Computed values

At the evGW0 level, orthorhombic BaV2O5(SeO3) in Pnma, No. 62 (using the r²SCAN-relaxed structure) shows a theoretical minimum direct energy gap of 3.93 eV. Measurements on it find a band gap of 2.13 eV (powder, UV-vis diffuse reflectance).
According to DFT-HSE06, spinel FeRh2S4 has a theoretical minimum direct energy gap of 1.65 eV.
According to G0W0@HSE06, monoclinic Tl3CuNb2Se12 in P21/c, No. 14 (geometry: r2SCAN-rVV10) has a theoretical minimum direct energy gap of 1.89 eV.
At the GW (G0W0@r2SCAN) level, rhombohedral Cu3TaTe3Se in R3m, No. 160 shows a theoretical minimum direct energy gap of 2.46 eV, a theoretical E_g^SOC of 1.83 eV and a theoretical lowest direct bandgap including spin-orbit interaction of 2.39 eV.